RbMgRhI6 [Imma] | hybrid DFT (HSE06) | computed band-gap energy 1.02 eV
Be$_2$SiO$_4$ (beryllium silicate) [Pnnm, #58] | hybrid DFT (HSE06) | computed band-gap energy 7.84 eV; vs experimental value: Be2SiO4 (R-3): band gap = 8.5 eV (single crystal, 300 K, estimate from VUV reflection and luminescence excitation spectra)
Pb$_2$YbF$_6$ [P$\bar{6}$2m, #189] | hybrid DFT (HSE06) | computed band-gap energy 0.00 eV
Rb5Cd2Tl11 [Amm2] | r2SCAN+rVV10 | computed band-gap energy 0.00 eV